Simulation summary

With vdW-DF3-opt1, we obtain for trigonal ordered In₀.₅Al₀.₅As₀.₂₅P₀.₇₅ (#156) an E_form of -0.38 eV atom⁻¹. Calculations on SrCaMgPAs (Cmc21) with MACE-MPA-0 (machine-learned potential) yield a lowest zone-centre optic mode frequency (negative when imaginary) of 75.90 cm-1. Calculations on Mg4IrCu (I422) with GGA-PBEsol yield an elastic tensor component C33 of 134.4 GPa, an elastic tensor component C44 of 41.20 GPa, a ħω_p (directional average) of 2.592 eV, an intraband plasma energy for polarisation parallel to the basal plane of 2.471 eV, a Drude plasma energy ħω_p along the c axis of 2.820 eV and a direction-averaged resistivity scaling figure of merit (ρ_0λ) of 38.15 10⁻¹⁶ Ω m². With r²SCAN, we obtain for hexagonal LaPdSi (#187) (-2.4% [11̄00] uniaxial strain) a lowest zone-centre optic mode frequency (negative when imaginary) of 90.36 cm-1. With HSE, we obtain for chalcopyrite copper gallium disulfide a computed energy gap of 2.15 eV. Experiment gives CuGaS2 (I-42d) a band gap of 2.5 eV (10 K, free-exciton photoluminescence). Calculations on trigonal TiW₂Mo₂C₅ (#156) with GGA-PBEsol (remark: without LO-TO splitting) yield a highest phonon wavenumber at q = 0 (without LO–TO splitting) of 729 cm-1. Calculations on tetragonal Ga₄CO₄ (#82) with GGA-PBEsol yield an elastic tensor component C33 of 151.0 GPa, an elastic tensor component C44 of 81.29 GPa, a Poisson's ratio from the Hill-averaged bulk and shear moduli of 0.293, a polycrystalline longitudinal sound velocity of 5.860 km/s, a polycrystalline transverse sound velocity of 3.172 km/s and an elastic Debye temperature θ_D of 448.6 K. Calculations on orthorhombic Fe₄ZnGa₃Al₄ (#44) with LDA (remark: doubtful: it includes the strain energy of another functional's geometry) yield an E_form of -0.25 eV atom⁻¹. Calculations on K4NiSb2S8 (P-1) with HSE yield a computed minimum direct band gap of 2.817 eV. With GGA-PBEsol, we obtain for trigonal ZrWN (#157) an elastic tensor component C33 of 450.2 GPa, an elastic tensor component C44 of 150.1 GPa, a Poisson's ratio from the Hill-averaged bulk and shear moduli of 0.269, a polycrystalline longitudinal sound velocity of 6.240 km/s, a polycrystalline transverse sound velocity of 3.507 km/s and an elastic Debye temperature θ_D of 488.2 K. Calculations on Ba2Mn2FeCoP4 (C222) (at 3 GPa) with GGA-PBEsol (remark: without LO-TO splitting) yield a highest phonon wavenumber at q = 0 (without LO–TO splitting) of 447 cm-1. With LDA (VWN)+SOC, we obtain for Nb₂CSb MAX phase an average DOS within approximately ±0.2 eV of the Fermi level of 0.548 states/eV per atom. Calculations on monoclinic CoBiS₄ (#12) with vdW-DF2 yield an incompressibility of 38 GPa. Calculations on cubic NbV₃Fe₄Sb₄ (#215) with PET-OMat-S (machine-learned potential) yield a polycrystalline transverse sound velocity of 2.832 km/s and an elastic Debye temperature θ_D of 369.0 K. With DD-r²SCANH, we obtain for Mg3CdZn4Se8 (P3m1) a computed energy gap of 2.68 eV. With GGA-PBEsol, we obtain for trigonal In₆P₃AsSb₂ (#156) a V/N of 28.8 Å³/atom.